Simulation summary

[hybrid DFT (HSE06)] K2SrCdCl6 (space group Fm-3m): computed smallest direct gap = 5.571 eV
[PBE0] SiO2 (silicon dioxide) (space group C2), uniaxially strained by +0.75% along [100]: computed smallest direct gap = 8.313 eV; vs measured: unstrained SiO2 (P42/mnm): optical gap = 8.75 eV (single crystal, 290 K, optical absorption threshold)
[DFT (r2SCAN)] Mg6CdO7 (space group Immm), keeping the Mg6ZnO7 lattice: computed smallest direct gap = 4.226 eV
[DD-r2SCANH] CsPbAlCl6 (space group P312): computed smallest direct gap = 6.951 eV
[DD-RSH-CAM] Ag2RbPS4 (space group I-42m), keeping the Na2RbPS4 lattice: computed smallest direct gap = 3.713 eV
[M05-2X] Sc3BiSeTe5 (space group Cm), +2% equibiaxial strain in (100), other strain components zero: computed smallest direct gap = 3.668 eV
[hybrid DFT (HSE06)] GaGeIO6 (space group P312), keeping the GaPbIO6 lattice: computed smallest direct gap = 3.408 eV
[hybrid DFT (HSE06)] CuGa2PSe2 (space group I-4m2), keeping the CuIn2PSe2 lattice: computed smallest direct gap = 0.581 eV
[r2SCAN50] wurtzite aluminium phosphide, +0.8% equibiaxial strain in (0001): computed smallest direct gap = 5.425 eV; vs measured: unstrained AlP (F-43m): smallest direct gap = 3.62 eV
[hybrid DFT (HSE06)] ZnMg3S3Se (space group R3m), +1% equibiaxial strain in (11-20): computed smallest direct gap = 3.198 eV
[DD-r2SCANH] Mg2In2O5 (space group R3m), -1.5% uniaxial strain along [0001]: computed smallest direct gap = 4.345 eV
[HSE03] CsK5Bi2 (space group P3m1): computed smallest direct gap = 0.369 eV
[r2SCANh] LiLaS2 (space group R3m): computed smallest direct gap = 3.424 eV
[LC-ωPBE] GeSi7 (space group Cm), -2.4% equibiaxial strain in (001): computed smallest direct gap = 5.875 eV, energy relative to the unstrained cell = 16.85 meV/atom, mean in-plane stress, positive in tension = -5.811 GPa
[hybrid DFT (HSE06)] Be2Hg2Se3Te (space group R3m): computed smallest direct gap = 0.204 eV
[GFN1-xTB (tight binding)] c-boron phosphide, +1.5% shear deformation between [110] and [001]: computed smallest direct gap = 3.015 eV; vs measured: BP (F-43m): smallest direct gap = 4.25 eV (film, photo- and electroreflectance)